First-principles data

Ge₄NiPtZr₂ (space group #6) was studied in r2SCAN, where its N(E) within ~0.4 eV of EF equals 0.417 states/eV per atom.
Al₂Hf₆N(111) surface (space group #225) (5.0 Å thick film) was studied in HSE06, where its N(E) within ~0.2 eV of EF equals 0.893 states/eV per atom.
AlCo₂Ru(110) surface (space group #225) (8.2 Å thick film) was studied in PBEsol+DMFT, where its maximum dynamically screened moment of a d shell in the paramagnetic state equals 1.014 Bohr magnetons, its maximum equal-time d-shell moment equals 1.620 Bohr magnetons and its ratio of the quasiparticle effective mass to the band mass equals 2.622.
Within r2SCAN, a Li-for-Co substitution in χ-Co₃W (1 out of 18) is found to have a N(E) within ~0.4 eV of EF of 0.627 states/eV per atom, a spin polarization ratio near the Fermi energy of -1.87 %, a net μ_spin per cell of 6.945 Bohr magnetons and a highest spin moment of any atom of 0.811 Bohr magnetons.
Within r2SCAN, CaO₂Y₂(100) surface (space group #139) (7.8 Å thick film) is found to have an electron work function of 2.73 eV.
In the lab, AlCuTe2 (I-42d) shows a band gap of 2.06 eV. AlCuTe₂ (space group #6) was studied in r²SCAN+D3(BJ), where its calculated energy gap equals 1.08 eV.
AlAu₃Pd₄(100) surface (space group #139) (4.1 Å thick film) was studied in r²SCAN+D3(BJ), where its calculated energy gap equals 0.00 eV.
Within HSE06, GeN₂SiV₄(112̄0) surface (space group #187) (4.4 Å thick film) is found to have a N(E) within ~0.2 eV of EF of 0.296 states/eV per atom.
A neutral Se-on-Te antisite (site 1 of 3) in Cd8SSe2Te5 (space group Pmm2) (32-atom cell, from the pure elements) was studied in PBEsol, where its defect formation energy equals -0.39 eV.
A (101) thin film of La₃N₆Ta₂ (roughly 12 angstroms thick) was studied in PBEsol, where its N(E) within ~0.2 eV of EF equals 0.177 states/eV per atom.
A neutral O interstitial in Sn2Ge3 (space group Cm) (30-atom cell) was studied in HSE06, where its N(E) within ~0.4 eV of EF equals 0.037 states/eV per atom.
A Ti-for-La substitution in hexagonal La₂O₃ (space group #164) (1 out of 18) was studied in SevenNet-0+D3(BJ) (machine-learned potential), where its energy of substitution equals 1.39 eV.
BaGa₃Pt (space group #107) was studied in PET-MAD-S 1.6 (machine-learned potential), where its bulk modulus equals 67 GPa.
Within GAM, BiKSeTe(112̄0) surface (space group #160) (6.6 Å thick film) is found to have an IP of 4.29 eV.
A Sn-for-Bi substitution in BiKLi₆O₆ (space group #166) (1 out of 4) was studied in MACE-MPA-0 (machine-learned potential), where its energy of substitution equals -0.92 eV.
Within r2SCAN, BTeZr₂ (space group #194) is found to have an elastic tensor component C33 of 240.7 GPa, an elastic tensor component C44 of 107.0 GPa, a Poisson's ratio (Voigt–Reuss–Hill average) of 0.213, an isotropic aggregate VP of 5.887 km/s, a polycrystalline transverse sound velocity of 3.554 km/s and a Debye characteristic temperature from elastic data of 435.2 K.
Within PET-MAD-S 1.6+D3(BJ) (machine-learned potential), As₂PSbSi₂Zn₂ (space group #5) is found to have a mean atomic volume of 21.8 Å3/atom.
Within PBEsol, Hf₄RhZr(110) surface (space group #123) (4.5 Å thick film) is found to have a surface formation energy of 1.69 J m-2.
Within r²SCAN+SOC, a neutral Ag-on-Pt antisite defect (next to 2 Ag, 2 Hf and 8 Pt) in AgHfPt₆ (space group #123) (relative to the pure elements, supercell of 32 atoms) (remark: doubtful: it includes the strain energy of another functional's geometry) is found to have a defect formation energy of 0.55 eV.
Within HSE06, Ba4Ru4As3P (space group I4mm) is found to have a N(E) within ~0.4 eV of EF of 0.465 states/eV per atom and an alloy formation enthalpy from the P4/nmm parent compounds BaRuP and BaRuAs of 0.430 meV/atom.
Within r2SCAN, MoNb₂W (space group #123) is found to have a mean atomic volume of 16.7 Å3/atom.
Within PET-OMAD-S (machine-learned potential), Pd₄Ti₃ (space group #139) (remark: without LO-TO splitting) is found to have a top zone-centre optical mode of 269 cm⁻¹.
BeH₂(110) surface (space group #122) (13.9 Å thick film) was studied in HSE06, where its calculated smallest valence-to-conduction band gap at the same k-point equals 5.565 eV.
Within r2SCAN, a Sb-for-Mo substitution in Al₅Mo (space group #15) (1 out of 6) is found to have a N(E) within ~0.4 eV of EF of 0.349 states/eV per atom.